According to Tersoff (force field), SiGe (R-3m) (+3% biaxial strain in the (10-10) plane) (remark: without LO-TO splitting) has a highest zone-center phonon frequency of 487 cm⁻¹. Measurements on Si0.5Ge0.5 (diamond-type random alloy, Fd-3m) find a highest zone-centre phonon of 490 cm⁻¹ (film, 300 K, Raman scattering). At the WC level, Bi1 F1 Sn1 (#187) (remark: without LO-TO splitting) shows a highest zone-center phonon frequency of 111 cm⁻¹. According to GFN1-xTB (tight binding), Al1 As6 Ga2 In3 (#156) (remark: without LO-TO splitting) has a highest zone-center phonon frequency of 319 cm⁻¹. At the PBE level, Pd2 Sn2 Ti1 Zr1 (#115) (remark: without LO-TO splitting) shows a highest zone-center phonon frequency of 215 cm⁻¹. According to PBEsol+D3, Ga3AlP2Sb2 (Amm2) (remark: without LO-TO splitting) has a highest zone-center phonon frequency of 417 cm⁻¹. At the PBEsol level, As2 Ta1 W1 (#25) (-3.6% (100) biaxial strain) (remark: without LO-TO splitting) shows a highest zone-center phonon frequency of 290 cm⁻¹. At the PET-OMat-S (machine-learned potential) level, Cr1 N6 Nb1 Ti4 (#164) (remark: without LO-TO splitting) shows a highest zone-center phonon frequency of 567 cm⁻¹. At the r2SCAN level, Al1 B1 N2 (#156) (remark: without LO-TO splitting) shows a highest zone-center phonon frequency of 1023 cm⁻¹. At the CHGNet 0.3.0 (machine-learned potential) level, a sheet of Ga2Se2Te (on the lattice of Sb2Se2Te) (remark: without LO-TO splitting) shows a highest zone-center phonon frequency of 197 cm⁻¹. According to PET-OMat-S (machine-learned potential), Pd9 Re1 (#187) (remark: without LO-TO splitting) has a highest zone-center phonon frequency of 216 cm⁻¹. According to MACE-MPA-0 (machine-learned potential), Mn1 O4 Sn1 (#65) (remark: without LO-TO splitting) has a highest zone-center phonon frequency of 662 cm⁻¹. At the PBE+D3(BJ) level, As2Te2O (R3m) (remark: without LO-TO splitting) shows a highest zone-center phonon frequency of 252 cm⁻¹. According to PET-OMAD-S (machine-learned potential), fluorite-type lanthanum dihydride (#225) (under uniaxial strain of +1.5% in the [001] direction, other dimensions fixed) (remark: without LO-TO splitting) has a highest zone-center phonon frequency of 768 cm⁻¹. At the SevenNet-l3i5 (machine-learned potential) level, lithium thiogallate (#156) (remark: without LO-TO splitting) shows a highest zone-center phonon frequency of 453 cm⁻¹. According to PBEsol, Al3 Pt2 (#164) (remark: without LO-TO splitting) has a highest zone-center phonon frequency of 357 cm⁻¹. At the SevenNet-l3i5 (machine-learned potential) level, ordered Ge0.5Sn0.5O2 (#65) (uniaxial [010] strain of -3%) (remark: without LO-TO splitting) shows a highest zone-center phonon frequency of 796 cm⁻¹. At the PBE level, C1 O1 V1 W1 (#156) (remark: without LO-TO splitting) shows a highest zone-center phonon frequency of 797 cm⁻¹. At the PET-MAD-S 1.6 (machine-learned potential) level, ordered Ba0.5Sr0.5Cl2 (#123) (remark: without LO-TO splitting) shows a highest zone-center phonon frequency of 206 cm⁻¹. At the PBE+SOC level, B1 sodium hydride (remark: without LO-TO splitting) shows a highest zone-center phonon frequency of 544 cm⁻¹. In experiments on it, the highest zone-centre phonon is 500.3 cm⁻¹ (powder, zone-centre TO phonon). According to CHGNet 0.3.0 (machine-learned potential), MgZn5Se3Te3 (P3m1) (remark: without LO-TO splitting) has a highest zone-center phonon frequency of 249 cm⁻¹. At the PBE+D4 level, Cd2STe (P3m1) (remark: without LO-TO splitting) shows a highest zone-center phonon frequency of 256 cm⁻¹. At the LDA level, rock-salt zirconium nitride (remark: without LO-TO splitting) shows a highest zone-center phonon frequency of 515 cm⁻¹. According to PBE, Sn3Se2Te (P-3m1) (-1.5% biaxial strain in the (0001) plane) (remark: without LO-TO splitting) has a highest zone-center phonon frequency of 150 cm⁻¹. At the LDA level, Al1 Bi1 In1 P1 (#6) (remark: without LO-TO splitting) shows a highest zone-center phonon frequency of 364 cm⁻¹. At the SevenNet-0 (machine-learned potential) level, Ge1 Li8 O8 Ti1 (#38) (remark: without LO-TO splitting) shows a highest zone-center phonon frequency of 740 cm⁻¹. At the PBEsol level, B2 N1 P1 (#160) (+0.8% (11-20) biaxial strain) (remark: without LO-TO splitting) shows a highest zone-center phonon frequency of 966 cm⁻¹. According to MACE-MPA-0 (machine-learned potential), Bi2 Cu4 Na1 (#166) (remark: doubtful: it relaxed to a cell whose proportions differ from the given one's by over 8%; without LO-TO splitting) has a highest zone-center phonon frequency of 180 cm⁻¹. According to PBEsol, half-Heusler LuPtSb (#216) (remark: without LO-TO splitting) has a highest zone-center phonon frequency of 148 cm⁻¹. At the MACE-MPA-0 (machine-learned potential) level, Cd1 Na2 O6 Se2 (#166) (remark: without LO-TO splitting) shows a highest zone-center phonon frequency of 782 cm⁻¹. At the PBEsol level, nickeline (nickel arsenide) (at a pressure of 10 GPa) (remark: without LO-TO splitting) shows a highest zone-center phonon frequency of 333 cm⁻¹. At the SevenNet-0 (machine-learned potential) level, Ga2NP (P3m1) (remark: without LO-TO splitting) shows a highest zone-center phonon frequency of 448 cm⁻¹. According to PBE, dibarium silicide (#225) (remark: without LO-TO splitting) has a highest zone-center phonon frequency of 156 cm⁻¹.